| Compound | Symmetry | Case | Functional | Remark | Theoretical bandgap energy [eV] | observed |
|---|---|---|---|---|---|---|
| RbKCaH4 | No. 107 | - | TPSS | - | 3.76 | - |
| RaAg2SiSe4(100) surface | No. 23 | 10.3 Å film | HSE06 | doubtful: the cells may differ in a second way, such as a distortion that only some of them made, so their differences needn't come from the stated change | 1.62 | - |
| YZrN2(11-20) surface | No. 166 | 13.2 Å film | r2SCAN+SOC | - | 0.00 | - |
| BaIrPdIn2 | No. 129 | - | r2SCAN+SOC | - | 0.00 | - |
| BaO | No. 129 | - | B3PW91 | - | 5.13 | BaO (rocksalt, Fm-3m): band gap 4.0 eV |
| Na2CdGeO4 | I-4 | (100) surface, 12.8 Å film | HSE06 | - | 3.10 | - |
| In3Al2PN3As | No. 6 | - | PBEsol | doubtful: the cells may differ in a second way, such as a distortion that only some of them made, so their differences needn't come from the stated change | 0.00 | - |
| Ca2SnTe3 | No. 71 | - | PBEsol | - | 1.15 | - |
| Sc8RuCu2 | C2/m | (110) surface, 13.4 Å film | HSE06 | - | 0.00 | - |
| Ti5Sb | Cmmm | - | TM | - | 0.00 | - |
| ordered Sn0.8Ge0.2Se(110) surface | No. 79 | 13.1 Å film | HSE06 | - | 0.89 | - |
| WRu4Al3(100) surface | No. 139 | 4.2 Å film | PBEsol | - | 0.00 | - |
| BeP2 | P21/c | - | HSE06 | - | 1.73 | - |
| Ti2Ru(100) surface | No. 139 | 4.6 Å film | r2SCAN+rVV10 | - | 0.00 | - |
| Sc2FeAg(110) surface | No. 123 | 6.6 Å film | HSE06 | doubtful | 0.00 | - |
| Ag2Nb3Se6Te | Amm2 | (010) surface, 10.2 Å film | r²SCAN | - | 0.00 | - |
| Ni2SeTe2 | P-1 | (001) surface, 14.9 Å film | HSE06 | - | 0.00 | - |
| BaPtPdIn2(100) surface | No. 129 | 9.5 Å film | HSE06 | - | 0.00 | - |
| ordered GaTe0.25Se0.5S0.25 | No. 10 | - | r2SCANh | - | 1.86 | - |
| AgZnVO4 | - | thin film exposing the (100) face, about 8 Å thick, with S for the outermost O | r²SCAN | - | 1.77 | - |
| Sb4SiSe8 | No. 216 | - | r²SCAN | - | 0.75 | - |
| ordered Si0.25Ge0.75S2 | No. 121 | - | HSE06+D3(BJ) | - | 2.28 | - |
| Co2Pd2Ni5 | C2/m | - | rMS-RPBEl | - | 0.00 | - |
| Ge5S2Se2Te | R3m | (11-20) surface, 5.9 Å film | HSE12+SOC | - | 1.41 | - |
| Hf2NbCN2 | I4mm | - | HSE06 | - | 0.00 | - |
| Sc4CP2 | No. 55 | - | r2SCAN+D3(BJ) | - | 0.00 | - |
| Ni7Cu3 | C2/m | (100) surface, 12.3 Å film | HSEsol | - | 0.00 | - |
| TiTaAl(10-10) surface | No. 194 | 3.9 Å film | PBEsol | - | 0.00 | - |
| CaNiGa2(001) surface | No. 63 | 13.8 Å film | r²SCAN | - | 0.00 | - |
| BiInSe3(010) surface | No. 62 | 8.2 Å film | PBEsol | - | 1.38 | BiInSe3 (alloy, R-3m): band gap 0.85 eV (film, optical) |
| BeAg2Cl4 | No. 121 | - | r²SCAN | - | 3.25 | - |
| Zn3SSeTe | No. 44 | - | HSE06 | - | 2.05 | - |